Within LDA, CdHg2STe2 (P3m1, #156) is found to have an enthalpy of formation of -0.27 eV atom⁻¹.
Within DD-RSH-CAM, Sc3InAl2N6 (P-3m1) is found to have a calculated lowest direct bandgap of 3.699 eV.
Within PET-OMat-S (machine-learned potential), YNiGa (P63/mmc) is found to have an enthalpy of formation of -0.62 eV atom⁻¹.
Within r2SCAN, Mo3AlGa2Sb3 (Fmm2, #42) is found to have an average distance between Ga and its 10 nearest neighbours of 2.846 Å.
CuGaAl (I4mm, #107) was studied in PBEsol (remark: doubtful: two programs disagree under PBEsol), where its total-energy difference E − E_F-43m equals 100.6 meV/atom.
rock-salt SrO (Fm-3m) was studied in r2SCAN, where its bulk modulus equals 94 GPa. Measurements on it find a bulk modulus of 91.3 GPa (powder).
YZn2 (P-62m, #189) was studied in SevenNet-0 (machine-learned potential), where its G_VRH equals 14.99 GPa, its E_Hill equals 41.79 GPa, its stiffness matrix element C11 equals 81.63 GPa, its stiffness matrix element C12 equals 54.44 GPa, its stiffness matrix element C13 equals 60.74 GPa and its stiffness matrix element C33 equals 74.92 GPa.
Within LDA, YNiGe2 (Amm2, #38) (remark: doubtful: it includes the strain energy of another functional's geometry) is found to have an enthalpy of formation of -0.40 eV atom⁻¹.
CaCoOS (Cmc21) (+3% shear strain between [010] and [100]) was studied in r2SCAN+rVV10, where its max. atomic spin moment ms equals 2.240 μ_B, its strain energy per atom equals 1.818 meV/atom and its shear stress component equals 1.181 GPa. As measured, unstrained CaCoOS (P63mc) has an ordered moment of 2.72 μB (for Co, 8 K, neutron powder diffraction).
Within r2SCAN, Sr2Pd2Ag (Immm) (+1.5% shear strain between [010] and [100]) is found to have a calculated E_gap of 0.00 eV.
HgCd4Se4Te (Imm2, #44) (on the lattice of HgZn4Se4Te) was studied in r2SCAN, where its calculated lowest direct bandgap equals 0.884 eV.
Within HISS, Ti2VSi3 (Amm2) (at 12 GPa) is found to have a calculated E_gap of 0.00 eV.
Ga2PSb (R3m, #160) (+1.2% biaxial strain in the (0001) plane) was studied in revPBE0+SOC, where its calculated lowest direct bandgap equals 0.617 eV, its strain energy per atom equals 3.215 meV/atom and its avg. in-plane stress (+ = tension) equals 1.703 GPa.
Within PBEsol, Sr4Mg2SbAs3 (Cm, #8) is found to have a longitudinal sound velocity vl (polycrystalline) of 4.188 km s⁻¹, a speed of sound (shear waves, polycrystal) of 2.435 km s⁻¹ and a Debye temperature ΘD from the average sound velocity of 260.8 K.
Within PBEsol, Rh2Cu3 (I4/mmm, #139) is found to have an enthalpy of formation of 0.12 eV atom⁻¹.
ZnAs2 (P-3m1, #164) (on the lattice of HgAs2) was studied in PBEsol, where its DOS near EF (about ±0.2 eV) equals 0.322 states/eV per atom and its avg. Fermi velocity vF equals 8.321 10⁵ m/s.
FeCoSi2 (P4/mmm, #123) was studied in mBEEF, where its magnetization M equals 0.28 μB/atom.
Cd6Be2Se5Te3 (P3m1, #156) was studied in PET-OMat-S+D3(BJ) (machine-learned potential), where its enthalpy of formation equals -0.42 eV atom⁻¹.
Within r2SCAN+D3(BJ), 1T-NbSe2 (P-3m1, #164) (at 2 GPa) is found to have a lowest zone-centre optic mode frequency (negative when imaginary) of 156.9 cm⁻¹.
V2PdGa (P4/mmm, #123) was studied in r2SCAN, where its theoretical density equals 8.381 g/cm³, its mean nearest-neighbor separation equals 2.552 Å, its length of lattice vector a equals 3.609 Å, its c equals 4.228 Å and its average Pd-site bond length (12 nearest neighbors) equals 2.704 Å.
HfS2 (R-3m, #166) (at 1.5 GPa) was studied in optB88-vdW, where its V/N equals 21.9 Å³/atom.
Within PBEsol, Ga5AlP4As2 (P3m1) (-2% uniaxial strain along [11-20]) (remark: without LO-TO splitting) is found to have a maximum zone-center phonon frequency (no LO-TO splitting) of 457 cm⁻¹.
Cu2CdSnSeTe3 (Cm, #8) (+1.5% uniaxial strain along [010]) was studied in MACE-MPA-0 (machine-learned potential), where its strain energy per atom equals 1.013 meV/atom and its σ (uniaxial, tension positive) equals 0.729 GPa.
ZrSnO4 (I-4m2, #119) was studied in HSE06, where its calculated E_gap equals 4.94 eV.